First-principles data

crystal; symmetry; system; functional; bulk modulus [GPa]; observed
CuNb2Ru6Ta3; No. 99; -; DFT-PBEsol; 247; -
Mg2SnTe4; No. 121; -; BLYP+D3(BJ); 28; -
BaHfO8Sb2; No. 164; -; MACE-MPA-0+D3(BJ) (machine-learned potential); 65; -
EuMg5; No. 191; -; HSE12s; 30; -
Al5Rh; No. 123; -; DFT-PBEsol; 105; -
Pb2S3Sn; No. 164; -; DFT (LDA); 64; -
BiFrMn; No. 129; -; DFT-PBEsol; 14; -
As3Ga2In4Sb3; No. 115; -; PET-MAD-S 1.6 (machine-learned potential); 51; -
ZrGeO4; I41/amd; -; DFT-r2SCAN; 212; ZrGeO4 (I41/a): bulk modulus = 238 GPa (high-pressure angle-dispersive powder X-ray diffraction)
Cs2F6LiRh; No. 164; -; PET-MAD-S 1.6 (machine-learned potential); 27; -
aluminum niobate; No. 63; using the AlVO4 cell parameters; DFT-r2SCAN; 129; -
C2Mn2Y; No. 139; -; MACE-MPA-0 (machine-learned potential); 158; -